Sn2GeSe6, neutral vacant Sn site in a sheet, calculated in a cell of 27 atoms / PBE (remark: doubtful) / electron affinity (EA) 4.9 eV
Co2B (space group No. 140), Cl-on-B substitution, 1-in-8 replacement / LDA / electronic density of states near the Fermi level (within about 0.4 eV) 1.131 states/eV per atom / spin polarization near EF -49.05 % / total magnetization of the cell 14.17 μ_B / largest local spin magnetic moment μ_spin 0.935 μ_B
AlGa3In2N6 (space group No. 8) / PBEsol / volume per atom 12 Å³/atom
GeSiCSn (space group No. 160), P-on-C substitution, 1-in-7 replacement / r2SCAN / substitutional energy -0.8 eV
(1 0 0) MoW2 surface (space group No. 12), 14.3 Å thick / r2SCAN / electronic density of states near the Fermi level (within about 0.2 eV) 0.764 states/eV per atom
AuCuSb (space group Pmm2), (010) surface, 6.3 Å film / PBEsol / work function Φ 4.7 eV
InGaAlN3 (space group Cm), neutral Al vacancy (site 1 of 2), 24-atom cell / PBE+D4 / total magnetization of the cell 2.989 μ_B / largest local spin magnetic moment μ_spin 0.521 μ_B
β-Si3N4 (space group P63/m), (0001) surface, 5.9 Å film / HSE06@PBE / calculated minimum direct energy gap 3.574 eV [lab value: bulk Si3N4 (cubic spinel, Fd-3m): band gap = 4.8 eV (powder, soft X-ray absorption and emission spectroscopy)]
(10-10) 211 MAX phase Zr2CAl surface, 5.7 Å thick / PBEsol / mean NN distance 2.354 Å / film thickness (nucleus to nucleus) 5.247 Å / shortest interatomic distance d_min 2.189 Å
Li3Ga2 (space group R-3m), (0001) surface, 9.2 Å film / r²SCAN+D3(BJ) / work function Φ 4.3 eV
(10-10) CuCo surface (space group No. 164), 6.4 Å thick / MEAM (force field) / specific surface energy 1.6 J m⁻²
GeSi3O8 (space group No. 12), N-on-O substitution (site 2 of 3), 6.25% N-doped / PBEsol / total magnetization of the cell 0.999 μ_B / largest local spin magnetic moment μ_spin 0.539 μ_B
Hg6SSe2Te3 (space group P3m1), neutral Hg-on-Se antisite (site 2 of 2), 36-atom cell, from the pure elements / MACE-MPA-0 (machine-learned potential) / energy of formation 1.3 eV
HgCuLiI4 (space group No. 16) / PBE+D3(BJ) / harmonic average of the effective mass of holes over crystal directions 0.653 m_e / arithmetic mean of the Voigt and Reuss shear moduli 7.24 GPa / E_Hill 19.34 GPa / highest Gamma-point phonon wavenumber of the calculated cell 331.6 cm-1 / energy relative to the composition-weighted average of Cu2HgI4 and Li2HgI4 in their P-42m forms 3.337 meV per atom / polycrystalline Poisson's ratio ν (Hill average) 0.336
(1 0 0) TaTiO4 surface (space group No. 119), 7.9 Å thick / MACE-MPA-0 (machine-learned potential) / specific surface energy 0.7 J m⁻²
Sb2STe2 (space group No. 160) / LDA (remark: doubtful) / electron effective mass 0.13 m_e
(0 1 0) NiPtW surface (space group No. 44), 5.6 Å thick / PET-OMat-S (machine-learned potential) / specific surface energy 2.9 J m⁻²
AlNiRuTi (space group No. 99) / PBE / calculated energy gap 0.0 eV
(0 1 0) Mo2WTa2 surface (space group No. 8), 9.1 Å thick / RPBE / work function Φ 4.1 eV
LaYAl2O6 (space group R32), Cd substituting for Al, 1 in 8 / PBE0 / total magnetization of the cell 1 μ_B
ZrHfGe2O8 (space group No. 82) / HSE06@PBE / calculated widest band gap in the vicinity of the Fermi level 5.892 eV / calculated gap between the highest occupied and lowest unoccupied levels 5.892 eV
Rb2S (space group Pnma), (010) surface, 7.6 Å film / SCAN / valence band maximum below the vacuum level 2.9 eV
(10-10) Co2Pd surface (space group No. 194), 14.5 Å thick / PBE / specific surface energy 1.9 J m⁻²
Al2Ga8As3PSb6 (space group No. 1) / PBE / volume per atom 27 Å³/atom
(0 1 0) ZrGeSi surface (space group No. 43), 6.8 Å thick / optB88-vdW (remark: doubtful: it includes the strain energy of another functional's geometry) / specific surface energy 1.7 J m⁻²
(0 1 0) Zr2SiGe surface (space group No. 11), 3.9 Å thick / PBE / mean NN distance 2.630 Å / film thickness (nucleus to nucleus) 2.269 Å / shortest interatomic distance d_min 2.416 Å
Zn3Hg3Cd2S8 (space group No. 156), Au-on-Zn substitution (site 2 of 3), 11.1% Au-doped / PBE (remark: doubtful: the moment doesn't fit the electron count, so bands are partly filled on this k-mesh) / calculated gap between the highest occupied and lowest unoccupied levels 0.000 eV
monoclinic GaTe (space group C2/m) / r²SCAN+D3(BJ) / ΔEf -0.4 eV/atom [lab value: formation enthalpy = -78.8 kJ/mol, or -0.40835 eV/atom (298 K, calorimetry)]
RuRh3Al4 (space group Im-3m) / PET-MAD-S 1.6 (machine-learned potential) / compression modulus 185 GPa
(0 1 0) CrTi2Zr2N5 surface (space group No. 71), 8.7 Å thick / PBEsol / magnetic moment 0.3 Bohr magnetons per atom
L10 TiGa (space group P4/mmm), (110) surface, 9.8 Å film / PBEsol / work function Φ 4.1 eV
(11-20) CdMgS2 surface (space group No. 166), 7.6 Å thick / PBE / specific surface energy 0.6 J m⁻²